Calculated properties

crystal & space group & expt. & method & remark & density of states within about 0.2 eV of the Fermi energy [states/eV per atom] & spin polarisation of the electronic states near the Fermi level [%] & largest local spin magnetic moment μ_spin [μ_B] \\
\hline
orthorhombic ScFeO₃ & Amm2 & ScFeO3 (R3c): ordered moment 3.71 μB (for Fe, roughly, at 5 K) & optB88-vdW & not the ground state & 0.370 & -42.19 & 3.386 \\